{"compound": "trigonal Pd3P2S8", "space_group": "P-3m1, no. 164", "system": "lattice parameters and atomic positions from r2SCAN+rVV10", "method": "G₀W₀@r2SCAN", "calculated least direct gap [eV]": 2.74}
{"compound": "cubanite (CuFe2S3)", "space_group": "Pnma, no. 62", "method": "revPBE", "calculated least direct gap [eV]": 0.36}
{"compound": "monoclinic Pb3Bi(PO4)3", "space_group": "Cc, no. 9", "system": "at the r2SCAN geometry", "method": "G₀W₀@PBE", "calculated least direct gap [eV]": 5.81}
{"compound": "c-Zr3N4", "space_group": "I-43d, no. 220", "method": "HSE06", "calculated least direct gap [eV]": 1.56, "observed": "band gap 1.6 eV (cubic (c-Zr3N4))"}
{"compound": "monoclinic Pb5S2I6", "space_group": "C2/m, no. 12", "method": "r2SCANh", "calculated least direct gap [eV]": 2.65, "observed": "band gap 1.73 eV (diffuse reflectance)"}
{"compound": "roquesite (CuInS2)", "method": "LAK", "calculated least direct gap [eV]": 0.48, "observed": "band gap 1.53 eV (chalcopyrite)"}
{"compound": "alpha-FeP4", "space_group": "P21/c, no. 14", "system": "at the r2SCAN geometry", "method": "HSE06 with spin-orbit coupling", "calculated least direct gap [eV]": 2.14, "observed": "band gap 0.32 eV (monoclinic, 300 K, thermal gap, twice the resistivity activation energy, resistivity vs temperature)"}
{"compound": "tetragonal ThOSe", "space_group": "P4/nmm, no. 129", "method": "HSE06, corrected for spin-orbit coupling", "calculated least direct gap [eV]": 1.29, "observed": "band gap 1.65 eV (single crystal, single-crystal optical absorption)"}
{"compound": "hexagonal Fe2(SeO3)3", "space_group": "P63/m, no. 176", "method": "BEEF-vdW", "calculated least direct gap [eV]": 1.31}
{"compound": "Li2SiO3", "space_group": "Cmc21", "system": "on the r2SCAN structure", "method": "HSE06 with spin-orbit coupling", "calculated least direct gap [eV]": 7.50}
{"compound": "monoclinic K3Ta2AsS11", "space_group": "Cc, no. 9", "system": "at the r2SCAN geometry", "method": "LC-ωPBE", "calculated least direct gap [eV]": 7.78, "observed": "optical gap 2.21 eV (powder, electronic absorption spectroscopy)"}
{"compound": "tetragonal ThOS", "space_group": "P4/nmm, no. 129", "system": "at the r2SCAN geometry", "method": "LC-ωPBE", "calculated least direct gap [eV]": 6.77, "observed": "band gap 2.22 eV (single crystal, single-crystal optical absorption)"}